4H-SiC in P63mc by PBE+D3(BJ) → theoretical widest gap near the Fermi level 2.239 eV, theoretical gap between filled and empty levels 2.239 eV; vs expt.: band gap = 3.26 eV (4H, 300 K)
KLaTi2O6 in Amm2, neutral K vacancy, 40-atom cell by DFT (PBEsol) → theoretical widest gap near the Fermi level 1.926 eV, theoretical gap between filled and empty levels 0.000 eV
gallium aluminum nitride (GaAl2N3) in Cmc21, No. 36 by HSE06@PBE → theoretical widest gap near the Fermi level 4.400 eV, theoretical gap between filled and empty levels 4.400 eV; vs expt.: GaAl2N3 (alloy, P63mc): band gap = 4.87 eV (film, optical transmittance and reflectance)
H4CoO2Cl2 in C2/m, Ni substituting for Co, 1 in 4 by WC → theoretical widest gap near the Fermi level 0.373 eV, theoretical gap between filled and empty levels 0.373 eV
magnesium zinc oxide (MgZn7O8) in Amm2, No. 38 by HSE06 hybrid DFT → theoretical widest gap near the Fermi level 2.668 eV, theoretical gap between filled and empty levels 2.668 eV
lead tin carbide (PbSn2C3) in P3m1, No. 156 by HSE03 → theoretical widest gap near the Fermi level 0.644 eV, theoretical gap between filled and empty levels 0.644 eV
K3B2Nb3O12 in P31m, No. 157, Cs at the K position (Cs(K)), on 1 of 6 sublattice sites by HSE06@PBE → theoretical widest gap near the Fermi level 4.500 eV, theoretical gap between filled and empty levels 4.500 eV
HgMg3S2Se2 in P3m1, As substituting for Se (next to 1 Hg and 3 Mg), 12.5% As by HSE03 → theoretical widest gap near the Fermi level 1.327 eV, theoretical gap between filled and empty levels 0.000 eV, largest spin moment on one atom 0.312 μB
w-BN, biaxially strained by +1.5% in the (0001) plane by GFN1-xTB (tight binding) → theoretical widest gap near the Fermi level 9.213 eV, theoretical gap between filled and empty levels 9.213 eV; vs expt.: unstrained BN (phase not stated): band gap = 6.0 eV (indirect)
HgCd3S3Se in P3m1, neutral Cd interstitial, 32-atom cell by rSCAN → theoretical widest gap near the Fermi level 0.279 eV, theoretical gap between filled and empty levels 0.279 eV
gallium aluminum nitride (Ga2AlN3) in P3m1, No. 156, Sn at the Al position (Sn(Al)) (site 2 of 2), Sn doping level: 25% by r2SCAN meta-GGA (remark: doubtful: the moment doesn't fit the electron count, so bands are partly filled on this k-mesh) → theoretical widest gap near the Fermi level 0.522 eV, theoretical gap between filled and empty levels 0.000 eV; vs expt.: Ga2AlN3 (alloy, P63mc): band gap = 4.09 eV (film, photoluminescence peak)
2H-WSe2 by HSE06@PBE → theoretical widest gap near the Fermi level 1.312 eV, theoretical gap between filled and empty levels 1.312 eV; vs expt.: band gap = 1.2 eV (indirect)
γ-Y2Si2O7 in P21/c by DFT (PBEsol) → theoretical widest gap near the Fermi level 4.956 eV, theoretical gap between filled and empty levels 4.956 eV
gallium aluminum nitride (Ga3AlN4) in Pm, No. 6, neutral interstitial O atom (O(i)), supercell of 32 atoms by HSE06@PBE → theoretical widest gap near the Fermi level 3.834 eV, theoretical gap between filled and empty levels 3.834 eV; vs expt.: Al0.25Ga0.75N (alloy, amorphous): optical gap = 4.1 eV (film, from transmission cutoff near 300 nm, UV-visible transmission)
α-CdSO4 in Pmn21 by DFT (PBEsol) → theoretical widest gap near the Fermi level 3.268 eV, theoretical gap between filled and empty levels 3.268 eV
zirconium titanium oxide (Zr3TiO8) in I-42m, No. 121 by DFT-LDA → theoretical widest gap near the Fermi level 3.301 eV, theoretical gap between filled and empty levels 3.301 eV
β-Si3N4 in P63/m by HSE06 hybrid DFT → theoretical widest gap near the Fermi level 5.761 eV, theoretical gap between filled and empty levels 5.761 eV; vs expt.: Si3N4 (amorphous): band gap = 5.0 eV (298 K)
In4Ga3P6As in Cm, neutral P-on-In antisite (site 3 of 4), 28-atom cell by r2SCAN+rVV10 → theoretical widest gap near the Fermi level 0.444 eV, theoretical gap between filled and empty levels 0.202 eV
Ge3Si in P-4m2, neutral Ge-on-Si antisite, 32-atom cell by HSEsol → theoretical widest gap near the Fermi level 0.709 eV, theoretical gap between filled and empty levels 0.709 eV
PtSSe, P at the S position (P(S)) in a sheet, on 1 of 12 sublattice sites by DFT (PBE) → theoretical widest gap near the Fermi level 0.977 eV, theoretical gap between filled and empty levels 0.000 eV
BAs in I-4m2, No. 119, biaxially strained by -0.8% in the (001) plane by DFT-LDA → theoretical widest gap near the Fermi level 1.145 eV, theoretical gap between filled and empty levels 1.145 eV; vs expt.: unstrained BAs (cubic (zinc blende), F-43m): band gap = 1.82 eV (single crystal, 300 K, UV-visible absorption)
BiNaAsBr in R3m, No. 160 by r2SCAN+D3(BJ) → theoretical widest gap near the Fermi level 1.091 eV, theoretical gap between filled and empty levels 1.091 eV
Sc2GaAlO6 in R3 by HSEsol → theoretical widest gap near the Fermi level 6.199 eV, theoretical gap between filled and empty levels 6.199 eV
InNaOS in Pmm2, No. 25, neutral O vacancy defect (Vac(O)), supercell of 32 atoms by HSE06@PBE → theoretical widest gap near the Fermi level 1.456 eV, theoretical gap between filled and empty levels 1.456 eV
Zr3SiO8 in P-43m, neutral Si vacancy, 48-atom cell by DFT (PBEsol) → theoretical widest gap near the Fermi level 3.565 eV, theoretical gap between filled and empty levels 0.000 eV
zinc-blende ZnS, As at the S position (As(S)), on 1 of 16 sublattice sites by MS2 → theoretical widest gap near the Fermi level 2.117 eV, theoretical gap between filled and empty levels 0.000 eV; vs expt.: undoped ZnS (sphalerite, F-43m): band gap = 3.54 eV (298 K)
layered perovskite Cs3Sb2Br9, Mg at the Sb position (Mg(Sb)), Mg doping level: 25% by DFT (PBE) → theoretical widest gap near the Fermi level 2.196 eV, theoretical gap between filled and empty levels 0.000 eV; vs expt.: undoped Cs3Sb2Br9 (layered vacancy-ordered perovskite, P-3m1): optical gap = 2.5 eV (powder, UV-vis reflectance)
MgCdZn4O6 in P3m1 by DFT (PBE) → theoretical widest gap near the Fermi level 0.479 eV, theoretical gap between filled and empty levels 0.479 eV
HfSeTe, P substituting for Se in a sheet, under +2.4% of biaxial strain in its plane, 12.5% P by r2SCAN meta-GGA → theoretical widest gap near the Fermi level 0.348 eV, theoretical gap between filled and empty levels 0.000 eV
tantalum niobium oxide (TaNbO5) in Pmc21, No. 26, neutral Nb on the Ta site (Nb(Ta)), supercell of 28 atoms by HSE06@PBE → theoretical widest gap near the Fermi level 4.498 eV, theoretical gap between filled and empty levels 4.498 eV
H4NF in P63mc, No. 186 by r2SCAN meta-GGA → theoretical widest gap near the Fermi level 6.598 eV, theoretical gap between filled and empty levels 6.598 eV
MgZnO2 in P3m1, neutral Mg-on-Zn antisite, 36-atom cell by HSE06@PBE → theoretical widest gap near the Fermi level 3.639 eV, theoretical gap between filled and empty levels 3.639 eV; vs expt.: Mg0.5Zn0.5O (alloy): band gap = 4.5 eV (film)